Calculated properties

FeIr$_7$ [Fm$\bar{3}$m, cubic] (at 15 GPa) was studied in AM05 (remark: not the ground state), where its net magnetic moment μ equals 0.17 μ_B/atom.
MoMnIrNi [Pmmm, orthorhombic] was studied in r²SCAN (remark: doubtful), where its net magnetic moment μ equals 0.44 μ_B/atom.
MgFeF6 [R-3] (+2.4% biaxial strain in the (0001) plane, other dimensions held) was studied in HSE06, where its net magnetic moment μ equals 0.50 μ_B/atom.
Within BEEF-vdW, Fe3Ge [Fm-3m] (+1.2% uniaxial strain along [111]) is found to have a net magnetic moment μ of 1.50 μ_B/atom. Experiment gives unstrained Fe3Ge (Fm-3m) a saturation moment per atom of 1.323 μB (saturation magnetisation).
Within PBEsol0, CrAlS$_3$ [Cmc2$_1$, orthorhombic] (on the lattice of CrAlSe3) is found to have a net magnetic moment μ of 0.60 μ_B/atom.
LiVI$_3$ [P6$_3$/mmc, hexagonal] was studied in PBEsol+SOC (remark: not the ground state), where its net magnetic moment μ equals 0.60 μ_B/atom.
Within r²SCAN, SrCuO6I [P312] (+1.5% uniaxial strain along [1-100]) (remark: doubtful: two programs disagree under PBEsol) is found to have a net magnetic moment μ of 0.22 μ_B/atom.
Within HSE06, IrNiCu [P3m1, trigonal] is found to have a net magnetic moment μ of 0.48 μ_B/atom.
Within PBEsol, TiIrCoAl [F-43m] (on the lattice of HfIrCoAl) is found to have a net magnetic moment μ of 0.25 μ_B/atom.
MnNi$_2$Ga [P4/mmm, tetragonal] (on the lattice of MnIr2Ga) was studied in PBEsol, where its net magnetic moment μ equals 1.15 μ_B/atom. Experiment gives unstrained MnNi2Ga (martensite) a saturation moment per atom of 1 μB (approximate, read from composition map).
FeGa$_2$Te$_4$ [P$\bar{4}$2m, tetragonal] was studied in LAK (remark: not the ground state), where its net magnetic moment μ equals 0.57 μ_B/atom.
D022 VPt3 [I4/mmm] (+1.5% uniaxial strain along [110], other dimensions held) was studied in PBEsol, where its net magnetic moment μ equals 0.12 μ_B/atom. Measurements on unstrained VPt3 (I4/mmm) find a saturation moment per atom of 0.025 μB (4.2 K, high-field magnetization to 150 kOe).